Calculated properties

HSE predicts that HfZr₂O₆ (P2₁/c, monoclinic) has an E_f of -3.61 eV atom⁻¹.
r²SCAN predicts that RbB3O5 (P212121) has an E_f of -2.58 eV atom⁻¹.
r²SCAN gives NbNi₆As (Pm3̄m, cubic) an E_f of -0.15 eV atom⁻¹.
rev-vdW-DF2 predicts that La₇Bi₃O₆S₉ (Cm, monoclinic) has an E_f of -2.29 eV atom⁻¹.
r²SCAN gives Ti₅Pt₂C₄ (R3̄m, rhombohedral) an E_f of -0.88 eV atom⁻¹.
In the lab, TaS2 (P63/mmc) shows a formation enthalpy of -354 kJ/mol (powder, Kubaschewski's thermochemical tables). r²SCAN+rVV10 predicts that 2H-TaS₂ (without spin polarization) has an E_f of -1.20 eV atom⁻¹.
r²SCAN predicts that ZnBeO2 (Pca21) has an E_f of -2.27 eV atom⁻¹.
r²SCAN gives Ni₂O (Pn3̄m, cubic) an E_f of -0.45 eV atom⁻¹.
r²SCAN+rVV10 gives CaSnSe2 (R-3m) an E_f of -1.33 eV atom⁻¹.
r²SCAN gives LiSrCaMg₂AlN₄ (P2/m, monoclinic) an E_f of -1.04 eV atom⁻¹.
r²SCAN+rVV10 predicts that CsZr₉N₁₂ (C2/m, monoclinic) has an E_f of -1.73 eV atom⁻¹.
r²SCAN gives Sr2GeNbO6 (Fm-3m) (no spin) an E_f of -2.71 eV atom⁻¹.